Simulation summary

crystal  space group  case  functional  remark  result  lab value
LiF  Fm-3m  -  PBEsol  -  direction-averaged lattice contribution to the thermal conductivity at 300 K 14.36 W/(m·K); mean phonon thermal conductivity κ_ph at 300 K, excluding phonon-isotope scattering 14.46 W/(m·K)  thermal conductivity = 14.09 W/(m K) (300 K)
beta-LuBO₃  -  -  PET-MAD-S 1.6 (machine-learned potential)  -  direction-averaged lattice contribution to the thermal conductivity at 300 K 7.163 W/(m·K); κ_lat ⊥ c at 300 K 7.134 W/(m·K); lattice thermal conductivity in the c direction at 300 K 7.222 W/(m·K); mean phonon thermal conductivity κ_ph at 300 K, excluding phonon-isotope scattering 7.238 W/(m·K)  -
Na2Te  Fm-3m  at 3 GPa  PET-OMAD-S (machine-learned potential)  -  direction-averaged lattice contribution to the thermal conductivity at 300 K 5.875 W/(m·K); mean phonon thermal conductivity κ_ph at 300 K, excluding phonon-isotope scattering 5.988 W/(m·K)  -
magnesium sulfide (MgS)  F-43m, cubic  -  PBEsol  -  direction-averaged lattice contribution to the thermal conductivity at 300 K 32.93 W/(m·K); mean phonon thermal conductivity κ_ph at 300 K, excluding phonon-isotope scattering 34.32 W/(m·K)  -
AlB₂P₂As  I-4m2, tetragonal  +1% uniaxial strain along [001]  PET-OMAD-S (machine-learned potential)  -  direction-averaged lattice contribution to the thermal conductivity at 300 K 105.4 W/(m·K); κ_lat ⊥ c at 300 K 125.6 W/(m·K); mean phonon thermal conductivity κ_ph at 300 K, excluding phonon-isotope scattering 107.5 W/(m·K)  -
3C-GaP  -  at 2 GPa  PBEsol  -  direction-averaged lattice contribution to the thermal conductivity at 300 K 113.3 W/(m·K); mean phonon thermal conductivity κ_ph at 300 K, excluding phonon-isotope scattering 128.4 W/(m·K)  GaP (F-43m) at ambient pressure: thermal conductivity = 77 W/(m K) (300 K, handbook value)
zinc-blende AlP  -  -  PBEsol  -  direction-averaged lattice contribution to the thermal conductivity at 300 K 86.42 W/(m·K); mean phonon thermal conductivity κ_ph at 300 K, excluding phonon-isotope scattering 86.42 W/(m·K)  thermal conductivity = 0.9 W/(cm K) (zincblende)
zinc-blende ZnS  F-43m  -  PBEsol  doubtful  direction-averaged lattice contribution to the thermal conductivity at 300 K 40.53 W/(m·K); mean phonon thermal conductivity κ_ph at 300 K, excluding phonon-isotope scattering 47.28 W/(m·K)  thermal conductivity = 27 W/(m K) (300 K)
gallium aluminum oxide (GaAlO₃)  R3m, rhombohedral  +0.5% biaxial strain in the (0001) plane  PET-OMat-S+D3(BJ) (machine-learned potential)  -  direction-averaged lattice contribution to the thermal conductivity at 300 K 7.258 W/(m·K); κ_lat ⊥ c at 300 K 9.037 W/(m·K); lattice thermal conductivity in the c direction at 300 K 3.700 W/(m·K); mean phonon thermal conductivity κ_ph at 300 K, excluding phonon-isotope scattering 7.282 W/(m·K)  -
Mg2SiO4  Fd-3m  -  PET-OMat-S (machine-learned potential)  -  direction-averaged lattice contribution to the thermal conductivity at 300 K 26.94 W/(m·K); mean phonon thermal conductivity κ_ph at 300 K, excluding phonon-isotope scattering 27.70 W/(m·K)  Mg2SiO4 (forsterite, Pnma): thermal conductivity = 5.12 W/(m K) (average over directions)
potassium tantalum oxide (KTaO₃)  Pm-3m, cubic  at 10 GPa  PET-OMat-S (machine-learned potential)  -  direction-averaged lattice contribution to the thermal conductivity at 300 K 19.35 W/(m·K); mean phonon thermal conductivity κ_ph at 300 K, excluding phonon-isotope scattering 19.48 W/(m·K)  KTaO3 (Pm-3m) at ambient pressure: thermal conductivity = 13.1 W/(m K) (300 K)
GaBP₂  P-4m2, tetragonal  -  PET-OMat-S (machine-learned potential)  -  direction-averaged lattice contribution to the thermal conductivity at 300 K 70.74 W/(m·K); κ_lat ⊥ c at 300 K 78.42 W/(m·K); lattice thermal conductivity in the c direction at 300 K 55.38 W/(m·K); mean phonon thermal conductivity κ_ph at 300 K, excluding phonon-isotope scattering 76.84 W/(m·K)  -